Simulation summary

Crystal  Space group  Case  Theory  V/N [Å3/atom]  measured
hcp Re  P6_3/mmc  -  PET-OMAD-S (machine-learned potential)  14.6  volume 14.71 Å³/atom (diffraction)
pyrite-type RhSe2  -  -  PET-OMAD-S (machine-learned potential)  17.9  volume 17.84 Å³/atom (diffraction)
hexagonal-diamond Ge  P63/mmc  -  GFN1-xTB (tight binding)  24.3  Ge (Fd-3m): volume 22.64 Å³/atom (298 K, diffraction)
fluorite-type SrCl2  -  under 1.5 GPa pressure  PET-OMat-S (machine-learned potential)  28.0  SrCl2 (Fm-3m) at ambient pressure: volume 28.23 Å³/atom (diffraction)
TaTiC2  P-6m2  -  GGA-PBE  12.7  -
MoRu2Al  Fm-3m  -  LDA  13.6  -
B2 MgAg  Pm-3m  under 10 GPa pressure  GGA-PBEsol  15.9  MgAg (Pm-3m) at ambient pressure: volume 18.00 Å³/atom (diffraction)
silver subfluoride (Ag2F)  P-3m1  -  MACE-MPA-0 (machine-learned potential)  15.4  volume 14.56 Å³/atom (diffraction)